Computed values

Ge2SSe3 [Pm, #6] was studied in DFT (LDA), where its calculated band gap equals 0.00 eV. Within DD-RSH-CAM, PICl6 [P-42_1m, #113] (4 GPa) is found to have a calculated band gap of 4.74 eV. velikite (Cu2HgSnS4) (-3% biaxial strain parallel to (001)) was studied in hybrid DFT (HSE06), where its calculated band gap equals 0.82 eV. In the lab, unstrained Cu2HgSnS4 (I-42m) shows an optical gap of 0.9 eV (at an unstated temperature). Within hybrid DFT (HSE06), Ca2AgBiS4 [P2/m, #10] is found to have a calculated band gap of 2.08 eV. Within SCAN+rVV10, Fe2PtNi9 [P4/mmm, #123] is found to have a calculated band gap of 0.00 eV. Li3La3Pd2PtSi3 [Imm2, #44] was studied in B3LYP, where its calculated band gap equals 0.81 eV. MgHg2ZnTe4 [R3m, #160] was studied in DFT (PBEsol) (remark: doubtful: the gap is so narrow that the bands may be crossed or inverted), where its calculated band gap equals 0.11 eV. Within SCAN+rVV10, Sc2TiAs3 [I4/mmm] is found to have a calculated band gap of 0.00 eV.